Computed values

At the r²SCAN level, the V_Os (q = 0) defect in hexagonal Os (P6_3/mmc, #194) (36-site supercell) shows an average outward breathing displacement of the defect's nearest neighbours of -0.001 Å and a largest displacement of a host atom of 0.025 Å.
Measurements on SbI3 (R-3) find a band gap of 2.1 eV (single crystal, 295 K, optical absorption). At the r²SCAN level, rhombohedral SbI3 shows a calculated band gap of 2.3 eV.
According to optB88-vdW, the P_S defect (next to 3 Ta) in trigonal TaMoS2Se2 (P3m1, #156) (substitution level 1/8) (remark: doubtful: it includes the strain energy of another functional's geometry) has a ΔE_sub of 2.0 eV.
At the GGA-PBEsol level, a (100) slab of tetragonal ScCo2Si2 (I4/mmm, #139) (5.6 Å thick film) shows a mean nearest-neighbour (NN) spacing of 2.328 Å, a film thickness t from the outermost nuclear positions of 3.933 Å and a minimum atomic pair distance r_min of 2.176 Å.
According to GGA-PBEsol, a (111) slab of cubic SnF2 (Fm-3m, #225) (10.0 Å thick film) has a mean nearest-neighbour (NN) spacing of 2.386 Å, a film thickness t from the outermost nuclear positions of 7.588 Å and a minimum atomic pair distance r_min of 2.366 Å.
According to GGA-PBEsol, the (10-10) surface of delta′-NbN (P63/mmc) (10.2 Å film) has a surface energy of 2.6 J/m².
According to r²SCAN, Ga2AlSb3 (P3m1) has an E_form of -0.2 eV atom⁻¹.
According to GGA-PBE, the O_i (q = 0) defect in trigonal Sn2SiGe3 (P3m1, #156) (relative to the pure elements, supercell of 24 atoms) (remark: doubtful: it includes the strain energy of another functional's geometry) has a defect formation enthalpy ΔH_f of -1.8 eV.
At the MACE-MPA-0 (machine-learned potential) level, the V_Te (q = 0) defect (site 1 of 3) in trigonal Mo2SeTe3 (P3m1, #156) (relative to the pure elements, supercell of 24 atoms) (remark: doubtful: it includes the strain energy of another functional's geometry) shows a defect formation enthalpy ΔH_f of 2.0 eV.
According to GGA-PBEsol, the As_C defect in rhombohedral Si2CGe (R3m, #160) (substitution level 1/7) (remark: doubtful) has a length of lattice vector a of 3.517 Å, a lattice parameter c of 17.72 Å and a change in average atomic volume of 8.142 %.
At the GGA-PBE level, a (11-20) slab of hexagonal TaNbC2 (P-6m2, #187) (9.3 Å thick film) shows a surface energy of 3.4 J/m².
At the GGA-PBEsol level, tetragonal Pt2ZnAg (P4/mmm, #123) shows a density of states N(E) averaged over approximately E_F ± 0.4 eV of 0.475 states/eV per atom.
According to DFT-LDA, a (110) slab of cubic ScTaRu2 (Fm-3m, #225) (4.4 Å thick film) (remark: doubtful: it includes the strain energy of another functional's geometry) has a surface energy of 2.6 J/m².
At the MACE-MPA-0 (machine-learned potential) level, a (11-20) slab of monoclinic In3Ga2As5 (Cm, #8) (8.4 Å thick film) shows a surface energy of 0.4 J/m².
According to HSE, a (110)-oriented film of SiO2 (around 11 angstroms thick, outermost oxygen swapped out for sulfur) has an EA of 3.6 eV.
According to GGA-PBEsol, Na3LiAl4O8 (C2) has a V/N of 12 Å^3/atom.
At the vdW-DF-cx level, a (001) slab of monoclinic PdNi5 (P2/m, #10) (18.3 Å thick film) shows a density of states N(E) averaged over approximately E_F ± 0.2 eV of 1.722 states/eV per atom, a DOS spin polarization near E_F of -80.10 % and a maximum local spin moment of 0.741 Bohr magnetons.
At the DFT-LDA level, an isolated sheet of monoclinic PbSn2O3 (P2_1/m, #11) (layer number N = 1) shows an EA of 2.6 eV.
At the DFT-LDA level, the Zn_Ge defect in orthorhombic SnGe (Fmmm, #69) (4.17% Zn-doped, under +3% (001) epitaxial strain) shows a density of states N(E) averaged over approximately E_F ± 0.4 eV of 0.499 states/eV per atom.
According to r²SCAN, cubic Ti4Fe8Sn3C (Pm-3m, #221) has a Hill-averaged shear modulus G_H of 104.4 GPa, an E_VRH of 269.3 GPa, an isotropic Poisson ratio (VRH) of 0.289, a polycrystalline longitudinal sound velocity of 6.501 km s⁻¹, a transverse sound velocity v_t of the polycrystalline aggregate of 3.540 km s⁻¹ and a Debye temperature derived from elastic moduli of 506.1 K.
Measurements on Zr2Rh (I4/mcm) find a = 6.494, c = 5.606 Å (CuAl2 type). According to r²SCAN, C16 Zr2Rh has a length of lattice vector a of 6.489 Å and a lattice parameter c of 5.664 Å.
At the r2SCAN+rVV10 level, Sr2NbTiO6 (P4/mmm) shows a density of states N(E) averaged over approximately E_F ± 0.4 eV of 0.208 states/eV per atom.
According to PBE+D3(BJ), an isolated sheet of rhombohedral BiSbSTe2 (R3m, #160) (layer count 2) (remark: doubtful) has an EA of 4.4 eV.
At the GGA-PBE level, orthorhombic Sn3Si2CGe4 (Imm2, #44) shows a density of states N(E) averaged over approximately E_F ± 0.4 eV of 0.079 states/eV per atom.